Calculated properties

C₃S₂ (carbon subsulfide) [Cmce] by rev-vdW-DF2 -> volume per atom 20.5 Å^3/atom
La₂MnAlSe₆ [Fm-3m] by PET-OMat-S (machine-learned potential) -> volume per atom 23.9 Å^3/atom
ordered Cd₀.₇₅Mg₀.₂₅S₀.₅Te₀.₅ [R3m] by HISS+SOC -> volume per atom 29.2 Å^3/atom
ordered Si₀.₁₂₅Ge₀.₈₇₅ [P-4m2] by PET-OMat-S (machine-learned potential) -> volume per atom 23.4 Å^3/atom
CsK3S2 [I-42d] by HSE06 -> volume per atom 37.2 Å^3/atom
Li₃AcSb₂ [P-3m1] by SevenNet-l3i5 (machine-learned potential) -> volume per atom 24.9 Å^3/atom
MgY₃Sn₂ [P4/mmm] by PET-MAD-S 1.6 (machine-learned potential) -> volume per atom 27.1 Å^3/atom
B₈P₆SbAs [Amm2], -3.6% uniaxial strain along [001] by GFN1-xTB (tight binding) -> volume per atom 12.4 Å^3/atom
ZrRuSi [Imm2] by MACE-MPA-0 (machine-learned potential) -> volume per atom 16.5 Å^3/atom; vs measured: ZrRuSi (P-62m): volume 15.78 Å³/atom (diffraction)
HfNiSi₃ [Cmmm] by HSE06 -> volume per atom 14.6 Å^3/atom
HfAl₃C₃Si [R3m] by MACE-MPA-0 (machine-learned potential) -> volume per atom 12.4 Å^3/atom
CaVCrB6 [Imm2], +0.8% biaxial strain in the (001) plane by PET-OMAD-S (machine-learned potential) -> volume per atom 9.4 Å^3/atom
SrMg₃Ge₈O₂₀ [Pm] by rigid-ion Morse (force field) -> volume per atom 10.8 Å^3/atom
NpSi2 [C2/c] by r2SCAN (remark: doubtful: the cell isn't fully relaxed) -> volume per atom 18.6 Å^3/atom
PbSnHgSe₃ [Imm2] by PBEsol -> volume per atom 25.8 Å^3/atom
MgCu₂In₂S₅ [Cc] by r2SCAN -> volume per atom 21.5 Å^3/atom